GaSe (gallium(II) selenide), isolated sheet; LDA; formation energy from the elements: -0.54 eV per atom
Ga$_2$InP$_2$As (space group Imm2, no. 44); PBEsol+D3(BJ) (remark: doubtful: it includes the strain energy of another functional's geometry); formation energy from the elements: -0.25 eV per atom
Sc2CuSiN4 (space group P-6m2); LDA (remark: doubtful: it includes the strain energy of another functional's geometry); formation energy from the elements: -1.06 eV per atom
Zr$_3$CN$_2$ (space group C2/m, no. 12), C2/m order with 44% unlike pairs; PBE; formation energy from the elements: -1.52 eV per atom
In$_3$NPAs (space group P3m1, no. 156); PBEsol; formation energy from the elements: 0.03 eV per atom
Ti$_2$RuAl (space group P4/mmm, no. 123); PBEsol (remark: doubtful: it includes the strain energy of another functional's geometry); formation energy from the elements: -0.49 eV per atom
CrNiCl$_6$ (space group R3, no. 146); rev-vdW-DF2 (remark: not the ground state); formation energy from the elements: -0.96 eV per atom
TiCo$_2$Al (space group P4/mmm, no. 123); RPBE; formation energy from the elements: -0.52 eV per atom [experiment: TiCo2Al (Fm-3m): formation enthalpy -220 kJ/mol (powder, 298 K, high-temperature direct synthesis calorimetry)]
MnFe$_2$CoNi$_8$ (space group Pmm2, no. 25); RPBE (remark: doubtful: it includes the strain energy of another functional's geometry); formation energy from the elements: -0.10 eV per atom
cubic SrRuO3 (space group Pm-3m); PBEsol; formation energy from the elements: -1.88 eV per atom
Zn2SSe (space group P-4m2); PBE; formation energy from the elements: -0.76 eV per atom
ordered Mg$_{0.75}$Zn$_{0.25}$O (space group Pm-3m, no. 221); r²SCAN; formation energy from the elements: -2.61 eV per atom
HfSSe (space group P3m1, no. 156); PBE (remark: doubtful: it includes the strain energy of another functional's geometry); formation energy from the elements: -1.44 eV per atom
ScIn$_2$P$_2$As (space group P-6m2, no. 187); r2SCAN+D3(BJ); formation energy from the elements: -0.38 eV per atom
Ti$_3$Mo$_3$C$_2$O$_4$ (space group P-3m1, no. 164); PBEsol; formation energy from the elements: -1.02 eV per atom
PtNiAlAs (space group Pmn2$_1$, no. 31); PBEsol (remark: doubtful: it includes the strain energy of another functional's geometry); formation energy from the elements: -0.49 eV per atom
cubic niobium mononitride; LDA (remark: doubtful: the pseudopotential, basis or grid may have caused an error); formation energy from the elements: -1.28 eV per atom [experiment: NbN (ε, hexagonal, P63/mmc): formation enthalpy -236.6 kJ/mol]
ordered GaP$_{0.5}$As$_{0.5}$ (space group P3m1, no. 156); PBEsol; formation energy from the elements: -0.34 eV per atom
Na$_3$CrB$_2$O$_6$ (space group P2$_1$/c, no. 14); PBE+U; formation energy from the elements: -2.45 eV per atom
MnPt$_3$ (space group P4/mmm, no. 123); MACE-MPA-0 (machine-learned potential) (remark: not the ground state); formation energy from the elements: -0.38 eV per atom
CaO (calcia); LDA (remark: doubtful: it includes the strain energy of another functional's geometry); formation energy from the elements: -3.35 eV per atom [experiment: formation enthalpy -635 kJ/mol (298 K, Kubaschewski thermochemical tables)]
ordered Na$_{0.5}$Li$_{0.5}$GaSe$_2$ (space group C222$_1$, no. 20); PBE+D3 (remark: doubtful: it includes the strain energy of another functional's geometry); formation energy from the elements: -0.87 eV per atom
RuMo$_5$N$_6$ (space group P-3m1, no. 164); PBE; formation energy from the elements: -0.24 eV per atom
MnFe2 (space group C2/m); PBEsol; formation energy from the elements: -0.01 eV per atom